{"compound": "TiIr2NbO8", "space_group": "Imm2", "method": "DFT-LDA", "V/N [Å³ per atom]": 10.6}
{"compound": "cobalt iridium nickel arsenide Co2IrNiAs2", "space_group": "#189", "system": "ε_biax = +1% in the (0001) plane", "method": "DFT (PBE)", "V/N [Å³ per atom]": 13.2}
{"compound": "alpha-cesium fluorosulfite", "system": "ε_biax = -1% in the (001) plane", "method": "PET-OMat-S (machine-learned potential)", "V/N [Å³ per atom]": 23.7}
{"compound": "rock-salt KBr", "space_group": "Fm-3m", "method": "PET-OMAD-S (machine-learned potential)", "V/N [Å³ per atom]": 35.1, "experiment": "volume 35.69 Å³/atom (diffraction)"}
{"compound": "HfZrSi2O8", "space_group": "I-4m2", "system": "at 6 GPa", "method": "DFT (r2SCAN)", "V/N [Å³ per atom]": 10.6}
{"compound": "Cs", "space_group": "Im-3m", "method": "rev-vdW-DF2", "V/N [Å³ per atom]": 103.2, "experiment": "volume 111.66 Å³/atom (78 K, diffraction)"}
{"compound": "α-gallium", "method": "DFT (PBEsol)", "V/N [Å³ per atom]": 19.4, "experiment": "volume 19.59 Å³/atom (diffraction)"}
{"compound": "zinc-blende indium arsenide", "system": "ε_biax = -0.8% in the (001) plane", "method": "PET-OMAD-S+D3(BJ) (machine-learned potential)", "V/N [Å³ per atom]": 27.2, "experiment": "unstrained InAs (F-43m): volume 27.79 Å³/atom (diffraction)"}
{"compound": "indium gallium copper oxide InGaCuO4", "space_group": "#160", "method": "MACE-MPA-0 (machine-learned potential)", "V/N [Å³ per atom]": 12.0}
{"compound": "intermetallic TiAg3", "space_group": "#221", "method": "DFT (PBEsol)", "V/N [Å³ per atom]": 17.0}
{"compound": "simple cubic bismuth", "method": "DFT (r2SCAN)", "V/N [Å³ per atom]": 34.3, "experiment": "Bi (R-3m): volume 35.38 Å³/atom (diffraction)"}
{"compound": "AlB2N2As", "space_group": "Cm", "method": "DFT-LDA", "V/N [Å³ per atom]": 13.6}
{"compound": "rock-salt silver iodide", "method": "DFT-LDA", "V/N [Å³ per atom]": 26.4, "experiment": "AgI (P6mm): volume 34.45 Å³/atom (diffraction)"}
{"compound": "SiC7", "space_group": "#215", "method": "DFT (PBE)", "V/N [Å³ per atom]": 6.9}
{"compound": "Al2Rh", "space_group": "P4/mmm", "method": "vdW-DF-C09", "V/N [Å³ per atom]": 17.0}
{"compound": "MgZn5O6", "space_group": "P-4m2", "system": "-1.5% uniaxial strain along [100]", "method": "PET-OMAD-S (machine-learned potential)", "V/N [Å³ per atom]": 11.8}
{"compound": "PdAu", "space_group": "R-3m", "system": "+1.5% biaxial strain in the (0001) plane", "method": "EAM (force field)", "V/N [Å³ per atom]": 16.0}
{"compound": "CrVCN", "space_group": "#8", "method": "DFT (PBEsol)", "remark": "not the ground state", "V/N [Å³ per atom]": 8.5}
{"compound": "intermetallic LaFeNi4", "space_group": "#187", "system": "ε_biax = +2.25% in the (0001) plane", "method": "MACE-MPA-0 (machine-learned potential)", "V/N [Å³ per atom]": 15.1}
{"compound": "rock-salt GeS", "space_group": "Fm-3m", "system": "at 2 GPa", "method": "DFT (PBEsol)", "V/N [Å³ per atom]": 18.5, "experiment": "GeS (Pnma) at ambient pressure: volume 20.54 Å³/atom (diffraction)"}
{"compound": "delta-TiH2", "space_group": "Fm-3m", "system": "+2.4% uniaxial strain along [111]", "method": "PET-MAD-S 1.6 (machine-learned potential)", "V/N [Å³ per atom]": 7.3, "experiment": "unstrained TiH2 (Fm-3m): volume 7.25 Å³/atom (diffraction)"}
{"compound": "K2PtSeS", "space_group": "#47", "method": "PET-OMat-S (machine-learned potential)", "V/N [Å³ per atom]": 26.6}
{"compound": "potassium sodium gallium telluride KNaGa2Te4", "space_group": "#97", "system": "ε_[110] = -1%, uniaxial", "method": "DFT (PBEsol)", "V/N [Å³ per atom]": 29.2}
{"compound": "FePt2Ni", "space_group": "P4/mmm", "method": "SevenNet-0 (machine-learned potential)", "V/N [Å³ per atom]": 13.6}
{"compound": "Ti3C2Ge MAX phase", "method": "DFT (PBEsol)", "V/N [Å³ per atom]": 12.0}
{"compound": "silver copper sulfide", "space_group": "#63", "system": "under 10 GPa", "method": "DFT-LDA", "V/N [Å³ per atom]": 13.8, "experiment": "AgCuS (Cmcm) at ambient pressure: volume 18.00 Å³/atom (diffraction)"}
{"compound": "In7P5As2", "space_group": "#44", "system": "29% unlike-species pairs, Imm2 ordering", "method": "GFN1-xTB (tight binding)", "V/N [Å³ per atom]": 27.0}
{"compound": "yttrium aluminum oxide Y3AlO6", "space_group": "#146", "method": "DFT (r2SCAN)", "V/N [Å³ per atom]": 12.6}
{"compound": "Mn3Fe9Co4", "space_group": "Pmmm", "system": "-1.5% uniaxial strain along [001]", "method": "DFT (PBE)", "V/N [Å³ per atom]": 11.4}
{"compound": "zirconium titanium nitride ZrTi2N3", "space_group": "#164", "method": "DFT (PBEsol)", "V/N [Å³ per atom]": 10.1}
{"compound": "Pb7S4Se3", "space_group": "#166", "system": "43% unlike-species pairs, R-3m ordering", "method": "DFT-LDA", "V/N [Å³ per atom]": 26.6}
{"compound": "CuS", "space_group": "P42/mmc", "system": "+1.5% uniaxial strain along [110]", "method": "r²SCAN+D4", "V/N [Å³ per atom]": 17.6, "experiment": "unstrained CuS (P63/mmc): volume 17.04 Å³/atom (diffraction)"}